First-principles data

When ZrMn₆Ge₆ (P6/mmm, #191) is calculated with r2SCAN + spin-orbit coupling, the μ_orb of Mn (spins ∥ c) is 0.022 μB and the orbital moment of Mn for a-axis magnetisation is 0.019 μB.
When Sc3Co2 (P-3m1) is calculated with r2SCAN + spin-orbit coupling, the orbital magnetic moment of cobalt with spins along [−0.43 −0.85 1] is 0.035 μB and the orbital moment of Co for a-axis magnetisation is 0.036 μB.
We ran HSE06 hybrid DFT on Cu on the Hf site (CuHf) in Cu₂HfTe₂Se (C2/m, #12) and found that its (2-/3-) thermodynamic transition level above the valence band edge is 0.67 eV and its (2-/3-) thermodynamic transition level below the conduction band edge is 0.22 eV.
We ran DD-RSH-CAM on interstitial H in ullmannite-type IrSbSe (P213) and found that its (+/-) thermodynamic transition level above the valence band edge is 1.31 eV and its (+/-) thermodynamic transition level below the conduction band edge is 0.40 eV.
We ran r2SCAN + spin-orbit coupling on electrons in BiSb3Te6 (R3m) (remark: The undoped crystal's own electrons and holes change the coefficient by 10 μV/K or more up to 10¹⁹ per cm³ at 300 K, up to 10¹⁹ at 600 K and up to 10²⁰ at 900 K, and the second set's often at heavier doping and lower temperature too. Those values, of which some even have their sign reversed, hang on the gap, and on giving electrons and holes the same relaxation time. r2SCAN usually makes a gap too narrow. HSE06 gives these bands a gap of 0.13 eV) and found that its thermopower at 600 K for a doping level of 1e+19 cm⁻³ is 6 uV/K.
When a disordered solid solution of CdSn₀.₂₅Ge₀.₇₅As₂ (I-42d, #122) is calculated with HSE06 hybrid DFT, the calculated bandgap energy is 0.42 eV.
We ran r2SCAN meta-GGA on the 197Au Mössbauer spectrum of SrAuSn (P-6m2) and found that its gold quadrupole splitting Δ is 4.85 mm/s, its Au-site Vzz is 45.7 ×10²¹ V/m² and its Au quadrupolar asymmetry parameter ηQ is 0.00.
We ran r2SCAN + spin-orbit coupling on electrons in Zn4In2O7 (P63/mmc) and found that its thermopower at 600 K for a doping level of 1e+20 cm⁻³ is -60 uV/K.
We ran r2SCAN+rVV10 on Hg₃(BO₃)₂ (R-3c, #167) and found that its Hg-site Vzz is -58.1 ×10²¹ V/m², its Hg quadrupolar asymmetry parameter ηQ is 0.02, its absolute value of eQV_zz/h at the mercury nucleus is 544 MHz, its highest Hg NQR frequency is 272 MHz and its B-site Vzz is 2.56 ×10²¹ V/m².
When a random alloy of Cd0.75Mn0.25Se (F-43m) is calculated with HSE06 hybrid DFT, the calculated bandgap energy is 1.86 eV.
When RbCuUS₃ (Cmcm, #63) is calculated with r2SCAN meta-GGA, the magnetic moment is 0.33 μB per atom.
We ran r2SCAN + spin-orbit coupling on Cs₂LaGdO₄ (P-3m1, #164) and found that its magneto-crystalline anisotropy energy density K_MCA is 0.033 MJ/m³ and its anisotropy energy E_ani is 0.033 meV per magnetic atom.
We ran r2SCAN meta-GGA on amorphous Se₀.₅₆Te₀.₃₈Ge₀.₀₆ and found that its static relative permittivity is 15.985.
When Ba₂AuZn₄Ge₃ (P-4m2, #115) is calculated with r2SCAN meta-GGA, the modulus of rigidity (G) is 20.0 GPa, the elastic modulus is 54.0 GPa and the universal anisotropy factor AU is 0.58.
We ran r2SCAN meta-GGA on TaNi₁₄Si (P4/mmm, #123) and found that its (ρλ)_max (worst transport axis) is 18.6 ×10⁻¹⁶ Ω m² and its spin polarization of the current is 33 %.
When B11 TiAg (P4/nmm) is calculated with r2SCANh, the formation energy from the elements is -0.04 eV/atom. Measurements on TiAg (P4/nmm) find a formation enthalpy of -3.199 kJ/mol (powder, direct synthesis calorimetry).